Simulation summary

formula & space group & case & method & remark & result & expt. \\
\hline
Cd$_{2}$RbCsP$_{2}$ & P4mm & +1.6% biaxial strain parallel to (001) & PBEsol0+SOC & - & calculated smallest direct gap 1.731 eV; energy relative to the unstrained cell 3.063 meV/atom; mean in-plane stress, positive in tension 1.068 GPa & - \\
AlMn$_{2}$V & Fm-3m & - & PBEsol+DMFT & - & largest lasting moment of a d shell in the paramagnet 1.503 μB; largest instantaneous moment of a d shell 2.498 μB; mass enhancement of the quasiparticles 2.925 & - \\
GaMnO$_{3}$ & P6$_{3}$/mmc & - & optB86b-vdW & - & calculated band gap 0.0 eV & - \\
15R-ZnS & R3m & +4.5% biaxial strain in the (0001) plane, other dimensions held & r²SCAN+D4 & doubtful: a label or description may not fit the structure that was computed & calculated band gap 2.4 eV & unstrained ZnS (sphalerite, F-43m): band gap 3.6 eV \\
Zn$_{4}$Cd$_{2}$MgO$_{7}$ & Cm & (001)-plane biaxial strain: +1%, cell clamped out of plane & DFT-HSE06 & - & calculated band gap 2.1 eV & - \\
antiperovskite Ca3SnO & Pm-3m & - & GAM & without LO-TO splitting & highest zone-center phonon frequency 269 cm-1 & - \\
CaIn2PbBr6 & R3 & +1.5% uniaxial strain along [0001] & DFT-PBEsol & - & volume 36 Å³/atom & - \\
AlIn$_{3}$Sb$_{2}$As$_{2}$ & R3m & +1.2% biaxial strain parallel to (0001) & DFT-HSE06 & - & volume 31 Å³/atom & - \\
Cd$_{2}$CoO$_{3}$ & Cc & - & optB86b-vdW & not the ground state & density of states within about 0.4 eV of the Fermi level 0.451 states/eV per atom; spin polarisation near the Fermi level -85.53 %; largest spin moment on one atom 2.533 μB & - \\
ZrAuCuAl & F-43m & on the lattice of ZrNiCuAl & SOGGA11 & - & density of states within about 0.2 eV of the Fermi level 0.339 states/eV per atom & - \\
NaLiS2 & P-6m2 & - & DFT-r2SCAN & - & hole mass (harmonic mean over directions) 0.906 m_e & - \\
CdI2-type HfSe$_{2}$ & - & uniaxial strain ε = -1.6% along [1-100] & rev-vdW-DF2 & - & lowest optical phonon at the zone centre (negative if imaginary) 96.61 cm⁻¹ & - \\
NbAlO$_{4}$ & F-43m & - & DFT-r2SCAN & - & lowest optical phonon at the zone centre (negative if imaginary) 43.21 cm⁻¹ & - \\
TbNaO$_{2}$ & I4$_{1}$/amd & -0.5% biaxial strain parallel to (001) & PET-OMat-S (machine-learned potential) & - & volume 14 Å³/atom & - \\
MgRb$_{2}$GeO$_{4}$ & I-4 & - & r²SCAN+D3(BJ)-ATM & - & volume 16 Å³/atom & - \\
AlNb$_{8}$ & Fmmm & - & PBEsol+DMFT & - & largest lasting moment of a d shell in the paramagnet 0.136 μB; largest instantaneous moment of a d shell 1.747 μB; mass enhancement of the quasiparticles 1.118 & - \\
Cu2Hg2Sc2TeS5 & P1 & - & DFT-PBEsol & - & volume 23 Å³/atom & - \\
MgGa$_{2}$ZnBa & I-4m2 & - & BEEF-vdW & - & volume 25 Å³/atom & - \\
MnTa$_{4}$ & P-1 & - & PET-OMat-S (machine-learned potential) & - & highest zone-centre vibration of the computed cell 218.2 cm⁻¹ & - \\
AgIn$_{4}$LaS$_{8}$ & R3m & - & DFT-HSE06 & - & formation energy -0.9 eV/atom & - \\
HfS$_{2}$ & Pnma & - & DFT-r2SCAN & - & volume 18 Å³/atom & - \\
C3FN & P21/m & - & HSE06+D3 & - & calculated band gap 6.0 eV & - \\
CuInS2 & P3m1 & - & DFT-PBEsol & - & formation energy -0.4 eV/atom & CuInS2 (I-42d): formation enthalpy -222 kJ/mol (give or take 0.034, from 902 to 1,110 K, by Knudsen-cell mass spectrometry) \\
BiCd$_{3}$I$_{3}$ & Pm & - & DFT-r2SCAN & - & mean electron effective mass 0.09 m_e & - \\